Computed values

Formula	Symmetry	Case	Theory	Theoretical band gap [eV]	expt.
Ga2TeSe	R3m, No. 160	sheet, 1 layer	r²SCAN	1.7	GaTe0.5Se0.5 (alloy, monoclinic, C2/m): band gap = 1.8 eV (nanostructure, photoluminescence)
rock-salt ZnO	Fm-3m	(110) surface, 15.1 Å film	HSE06	1.7	bulk ZnO (phase not stated): band gap = 3.37 eV (direct, bulk, approximate)
(001)-oriented B1 PbS surface	-	6.0 Å film	HSEsol	2.2	bulk PbS (NaCl type, Fm-3m): band gap = 0.42 eV
SrPbCl4	R-3m	(11-20) surface, 10.0 Å film	PBE0@PBE	6.0	-
AlBN2	P3m1, No. 156	-	PBEsol	4.0	-
AlInB2O6	R-3, No. 148	-	PBEsol	4.1	-
(100)-oriented Cd5S3Se2 surface	I-4m2, No. 119	6.3 Å film	LDA	1.6	-
α-CsReO4	I41/amd	(001) surface, 14.7 Å film	HSE06@PBE	5.9	-
PtNi2	I4/mmm	(100) surface, 4.0 Å film	LDA	0.0	-
TaN	-	(11-20) film, about 7 Å thick, with V for the outermost Ta	r²SCAN	0.0	-
ZnHgTe2	R3m	(11-20) surface, 11.3 Å film	r²SCAN+rVV10	1.2	-
β-Y2Si2O7	C2/m, No. 12	-	HSE03	6.4	-
anti-NiAs-type NbN	-	-	r²SCAN	0.0	NbN (δ, cubic, Fm-3m): band gap = 0 eV (a metal, no gap)
SbAsI6	R3	-	GW (G₀W₀@PBEsol)	2.7	-
Al4GaP3As2	Cm	-	PBE	1.3	-
(10-10)-oriented Li3Al2GaO6 surface	P31m, No. 157	4.6 Å film	HSE06@PBE	3.9	-